{"compound": "ScPdNi4 intermetallic", "space_group": "No. 216", "method": "SevenNet-0 (machine-learned potential)", "lowest zone-center optical phonon frequency (negative if imaginary) [cm⁻¹]": 82.34}
{"compound": "AuPd intermetallic", "space_group": "No. 187", "method": "r2SCAN meta-GGA", "electrical resistivity at 300 K [uOhm cm]": 5.6, "experimental value": "AuPd (alloy, Fm-3m): resistivity = 23.53 μΩ cm (293 K, recommended value from a critical evaluation of measurements)"}
{"compound": "Ge2TeS2", "space_group": "No. 9", "method": "DFT (PBEsol)", "direction-averaged optical dielectric constant": 7.644, "long-wavelength index of refraction (isotropic average)": 2.765}
{"compound": "Al2PSb", "space_group": "No. 12", "method": "r2SCAN meta-GGA", "E_f [eV/atom]": -0.15}